DFT results

DFT-PBEsol gives TiO2 [P42/nmc] a volume of 9.7 Å³/atom. In the lab, TiO2 (P42/mnm) shows a volume of 10.41 Å³/atom (diffraction).

DFT-PBEsol predicts that ordered Hf0.75Zr0.25O2 [P-42m, tetragonal] ((001) plane strained biaxially by +0.5%) has a lattice constant a of 5.061 Å, a lattice constant c of 5.131 Å, a density of 9.534 g/cm³, a mean distance to the nearest neighbour of 2.061 Å, a longest distance from O to its first shell of neighbours of 2.089 Å and a strain normal to the (001) plane of -0.212 %.

hybrid DFT (HSE06) predicts that AlGa2BAs4 [P3m1, trigonal] (uniaxially strained by -4.5% along [1-100], zero transverse strain) (remark: doubtful: the step to a band edge, which was taken from another method's bands, may not hold here) has a computed smallest direct gap of 0.529 eV.

PBE+U gives ZnCrMnO4 [C2/c] a magnetic moment of 0.00 μB/atom.

DFT-PBEsol predicts that ordered Cd0.5Zn0.5S0.5Se0.5 [Pmc2_1, orthorhombic] (-1.2% uniaxial deformation along [010]) has an energy relative to the unstrained cell of 0.720 meV/atom and a uniaxial stress, positive in tension of -0.756 GPa.

PET-OMAD-S (machine-learned potential) predicts that VWSi4 [Cmmm, orthorhombic] has a bulk modulus of 196 GPa.

PBE+D3(BJ) gives ZnHgCdS3 [P3m1, trigonal] a lowest optical phonon at the zone centre (negative if imaginary) of 27.68 cm⁻¹.

PET-OMat-S (machine-learned potential) predicts that RbGeBrI2 [Cm, monoclinic] has a volume of 44.2 Å³/atom.

DFT-PBE predicts that HgAg2Sr [Cmcm, orthorhombic] (+2.4% uniaxial deformation along [001]) has a longest distance from Sr to its first shell of neighbours of 4.217 Å and a mean transverse strain of -0.896 %.

PBE0@PBE gives α-quartz GeO2 [P3_221, trigonal] ((11-20) plane strained biaxially by -0.75%) a computed smallest direct gap of 5.911 eV. In the lab, unstrained GeO2 (hexagonal, quartz type, P3121) shows a band gap of 6.6 eV.

GFN1-xTB (tight binding) gives HfTi3N4 [C2/m] (+4.5% biaxial strain in the (001) plane, other dimensions held) an energy relative to the unstrained cell of 54.55 meV/atom and a mean in-plane stress, positive in tension of 17.63 GPa.

PET-OMat-S+D3(BJ) (machine-learned potential) predicts that AsTaBr8 [P2/m, monoclinic] (at the lattice parameters of SbTaBr8) has a lowest optical phonon at the zone centre (negative if imaginary) of -77.52 cm⁻¹.